| formula | symmetry | system | functional | remark | result | experiment |
|---|---|---|---|---|---|---|
| Ge2SSe | - | isolated sheet | DFT-PBE | - | electron affinity 3.2 eV | - |
| Mg2SSe | P3m1, No. 156 | - | DFT-PBEsol | - | density 2.731 g/cm³; mean distance to the nearest neighbour 2.477 Å; lattice constant a 4.119 Å; lattice constant c 6.605 Å; mean distance from the Mg site to its 4 nearest neighbours 2.509 Å | - |
| ZnPbPSb | Pmm2, No. 25 | in the ZnSnPSb lattice | DFT-PBE | - | mean distance to the nearest neighbour 2.513 Å; mean distance from the Pb site to its 4 nearest neighbours 2.754 Å | - |
| InAl2N3 | Cc, No. 9 | (010) biaxial strain, ε = +0.75% | DFT-PBEsol | - | lattice constant a 9.811 Å; lattice constant b 5.609 Å; lattice constant c 6.154 Å; density 4.847 g/cm³; mean distance to the nearest neighbour 1.933 Å; shortest distance from N to its first shell of neighbours 1.874 Å | - |
| cubic lanthanum titanium trioxide | Pm-3m, No. 221 | - | DFT (LDA) | - | volume 12 Å³ per atom | volume = 12.05 Å³/atom (diffraction) |
| W2TiRuO8 | Pm | - | DFT-r2SCAN | doubtful: it includes the strain energy of another functional's geometry | formation energy -2.2 eV per atom | - |
| Gd2CuO4 | P21/c | - | PBE+U | - | formation energy -3.0 eV per atom | - |
| Ba3CdTa2O9 (barium cadmium tantalate) | P-3m1, No. 164 | - | DFT-PBE | doubtful | hole mass (harmonic mean over directions) 1.374 m_e | - |
| HfTiO4 (hafnium titanate) | C2/m, No. 12 | (010) biaxial strain, ε = +3% | DFT-PBE | - | theoretical band gap 2.7 eV | HfTiO4 (orthorhombic, Pbcn): optical gap = 3.42 eV (film, as deposited, indirect allowed transition, XPS Hf:Ti 0.48:0.52, optical absorption) |
| PdCo3Si4 | Pm, No. 6 | - | revPBE | - | theoretical band gap 0.0 eV | - |
| trigonal BaSi2 | P-3m1 | at 4 GPa | DFT-r2SCAN | - | density of states within about 0.2 eV of the Fermi level 0.357 states/eV per atom; mean Fermi velocity 6.152 10⁵ m/s | - |
| Ti3V3C2N4 | C2/m | +2.4% biaxial strain in the (001) plane | DFT-PBE | - | longest distance from Ti to its first shell of neighbours 2.190 Å; strain normal to the (001) plane -1.183 % | - |
| Ag (silver) | Fm-3m, No. 225 | - | GFN1-xTB (tight binding) | - | shear modulus (Hill average) 23.69 GPa; Young's modulus (Hill average) 66.45 GPa; elastic constant C11 133.2 GPa; elastic constant C12 103.4 GPa; elastic constant C44 32.29 GPa; Poisson's ratio (Hill average) 0.402 | shear modulus = 30.3 GPa (fcc), Young's modulus = 75 GPa (annealed), C11 = 124 GPa (single crystal, 300 K), C12 = 89.7 GPa (single crystal, 293 K, isothermal), C44 = 46.1 GPa (single crystal), Poisson's ratio = 0.37 (fcc, annealed) |
| Pd6AlBBi | P-6 | - | WC | - | density of states within about 0.2 eV of the Fermi level 0.308 states/eV per atom | - |
| MgCd2Zn3Se6 | P31m | - | DFT (LDA) | - | hole mass (harmonic mean over directions) 0.261 m_e | - |
| MgTiN2 | P63/mmc | - | SevenNet-l3i5 (machine-learned potential) | - | formation energy -1.2 eV per atom | - |